[vdW-DF-cx] Cu₂SrO₂ (I4₁/amd): lattice parameter along the a axis = 5.413 angstrom, c = 9.831 angstrom [experimental value: a = 5.48 Å (single crystal, X-ray diffraction)]
[HSEsol] trizinc diarsenide (Zn₃As₂) (P4₂/nmc): lattice parameter along the a axis = 8.285 angstrom, c = 11.650 angstrom [experimental value: a = 8.34 Å (tP40)]
[B3LYP] neodymium aluminum oxide perovskite (R3̄c): lattice parameter along the a axis = 5.377 angstrom, c = 13.004 angstrom [experimental value: a = 5.321, c = 12.916 Å (powder XRD)]
[rVV10] orthorhombic PdSe2 (Pbca): lattice parameter along the a axis = 5.979 angstrom, unit-cell edge length b = 6.071 angstrom, c = 7.403 angstrom [experimental value: a = 5.741, b = 5.866, c = 7.691 Å (powder, on the paper's own axes)]